{"formula": "MoCoSi", "sg": "Pnma", "case": "(100) surface, 12.1 Å film", "xc": "DFT-PBEsol", "electron work function [eV]": 4.9}
{"formula": "TiNi₃Al₂", "sg": "#164", "xc": "DFT-PBEsol", "average DOS within approximately ±0.2 eV of the Fermi level [states/eV per atom]": 0.389}
{"formula": "(001) W₂Mo surface", "sg": "#139", "case": "slab thickness = 4.7 Å", "xc": "WC", "electron work function [eV]": 4.2}
{"formula": "(110) zircon-type lanthanum vanadate surface", "case": "slab thickness = 5.3 Å", "xc": "hybrid DFT (HSE06)", "electron affinity (EA) [eV]": 3.3}
{"formula": "(100) HfSnO₄ surface", "sg": "#65", "case": "slab thickness = 13.7 Å", "xc": "DFT-PBE", "mean nearest-neighbour distance [Å]": 2.037, "slab thickness between the outermost nuclei [Å]": 13.03, "minimum interatomic distance [Å]": 1.965}
{"formula": "SiGe", "sg": "#51", "case": "neutral Ge_Si, biaxially strained by -1.2% in the (100) plane ({110} in cubic notation), cell of 32 atoms, silicon-rich conditions", "xc": "DFT (LDA)", "remark": "doubtful: it includes the strain energy of another functional's geometry", "E_f [eV]": -0.1}
{"formula": "ZnCuRh₄O₈", "sg": "#216", "xc": "MACE-MPA-0 (machine-learned potential)", "bulk elastic modulus [GPa]": 158}
{"formula": "AlIn₃Se₄", "sg": "#1", "case": "2D sheet, 4-layer slab", "xc": "r²SCAN+D4", "remark": "doubtful", "electron affinity (EA) [eV]": 3.9}
{"formula": "In₂Al₃GaN₆", "sg": "#8", "xc": "PET-OMat-S+D3(BJ) (machine-learned potential)", "bulk elastic modulus [GPa]": 167}
{"formula": "Hf₂ZrSnO₈", "sg": "#1", "xc": "DFT (r2SCAN)", "remark": "doubtful", "hole conductivity effective mass (directional harmonic mean) [mₑ]": 2.634}
{"formula": "(10-10) chromium gallium carbide MAX phase surface", "case": "slab thickness = 7.4 Å", "xc": "DFT-PBEsol", "average DOS within approximately ±0.2 eV of the Fermi level [states/eV per atom]": 0.868, "electron spin polarization in an energy window around EF [%]": 2.85, "largest local magnetic moment (spin contribution) [Bohr magnetons]": 1.858}
{"formula": "Y₃LuO₆", "sg": "#8", "xc": "MACE-MPA-0 (machine-learned potential)", "bulk elastic modulus [GPa]": 148}
{"formula": "(001) c-silicon surface", "case": "hydrogen-terminated film, 9.5 Å thick", "xc": "hybrid DFT (HSE06)", "electron affinity (EA) [eV]": 3.5}
{"formula": "corundum-type V2O3", "sg": "R-3c", "xc": "DFT-PBE", "lattice parameter along the a axis [Å]": 4.859, "c [Å]": 14.33, "crystal density [g/cm³]": 5.095, "mean nearest-neighbour distance [Å]": 1.972, "minimum interatomic distance [Å]": 1.972, "measured": "a = 4.952, c = 14.002 Å (diffraction at ambient pressure), density = 4.87 g/cm³ (corundum, given as specific gravity)"}
{"formula": "(100) Nb₂CO₂Se surface", "sg": "#4", "case": "slab thickness = 5.4 Å", "xc": "HSE06@PBE", "computed smallest valence-to-conduction band gap at the same k-point [eV]": 2.103}
{"formula": "SiSn", "sg": "#187", "xc": "hybrid DFT (HSE06)", "remark": "doubtful: differences from other cells or methods may come from unequal k-meshes, smearings or other settings", "computed smallest valence-to-conduction band gap at the same k-point [eV]": 0.566}
{"formula": "ZrNiGe₂", "sg": "#31", "xc": "PET-OMat-S (machine-learned potential)", "formation energy from the elements [eV atom⁻¹]": -0.4}
{"formula": "PtPdSn₈", "sg": "#21", "xc": "DFT (LDA)", "computed band gap [eV]": 0.0}
{"formula": "(110) aluminum antimonide surface", "sg": "#216", "case": "slab thickness = 13.2 Å", "xc": "DFT (r2SCAN)", "electron affinity (EA) [eV]": 4.1, "measured": "electron affinity = 3.65 eV (single crystal, (110) face, photoelectric threshold minus gap)"}
{"formula": "(10-10) trigonal potassium hexafluorogermanate surface", "case": "slab thickness = 9.7 Å", "xc": "RPBE", "remark": "doubtful: it includes the strain energy of another functional's geometry", "specific surface energy [J m-2]": 0.2}
{"formula": "MnCo", "sg": "#187", "xc": "WC", "remark": "doubtful: it includes the strain energy of another functional's geometry", "formation energy from the elements [eV atom⁻¹]": 0.0}
{"formula": "(010) Cd₃Zn₂Se₄Te surface", "sg": "#8", "case": "slab thickness = 4.3 Å", "xc": "SCAN", "electron affinity (EA) [eV]": 3.6}
{"formula": "(11-20) Ti₂CN surface", "sg": "#166", "case": "slab thickness = 9.1 Å", "xc": "WC", "electron work function [eV]": 3.4}
{"formula": "(001) magnesium oxide surface", "sg": "#225", "case": "slab thickness = 8.3 Å", "xc": "DFT (LDA)", "specific surface energy [J m-2]": 1.2, "measured": "surface energy = 1.2 J/m² (rock-salt, (001) face)"}